formula; space group; system; theory; remark; electron affinity (EA) [eV]; experiment
diaspore (HAlO₂); Pnma; (1 1 0) facet, 5.5 Å film; GGA-PBE; doubtful: the cells may differ in a second way, such as a distortion that only some of them made, so their differences needn't come from the stated change; 3.5; -
beta-Ga2O3; C2/m; (100) surface, 11.9 Å film; HSE06@PBE; -; 4.4; electron affinity 4 eV (single crystal, (100) face, photoemission spectroscopy)
VCrO₂Cl₂; Pmm2; two-dimensional crystal, 2 layers; LDA+U; doubtful; 5.5; -
zinc blende boron phosphide(1 1 0); F4̄3m; 11.2 Å film; rev-vdW-DF2; -; 5.5; -
ZrTiO4; C2/m; (110) surface, 3.7 Å film; GGA-PBEsol; -; 3.6; -
AlSb; F-43m; (110) surface, 13.2 Å film; SCAN; -; 4.2; electron affinity 3.6 eV (single crystal, (110) face, 300 K)
silica; -; slab model of the (010) surface, about 9 Å thick; GGA-PBE; -; 5.0; -
Janus SnSSe; -; two-dimensional crystal, 1 layer; PBE+D3; doubtful; 5.4; -
double perovskite MgLa₂TiO₆(0 1 0); -; 8.5 Å film; DFT-LDA; -; 3.1; -
rubidium auride(1 1 0); Pm3̄m; 8.9 Å film; RPBE; -; 2.6; -
Al2AsP; Pmc21; (010) surface, 20.4 Å film; r²SCAN; -; 3.9; -
NaBiSSe(112̄0); R3m; 6.2 Å film; HSE06@PBE; -; 3.8; -
ordered Sc₀.₅Al₀.₅N(112̄0); R3m; 6.6 Å film; r²SCAN; -; 2.1; -
GeO; P4/nmm; sheet, 1 layer; r²SCAN+rVV10; -; 3.2; -
t-zirconia(1 0 0); -; 5.4 Å film; HSE06@PBE; -; 1.5; ZrO2 (phase not stated): electron affinity 2.5 eV
CdI2; -; S substituting for I in a sheet, under +1% of biaxial strain in its plane, 4.17% S; GGA-PBEsol; -; 6.2; -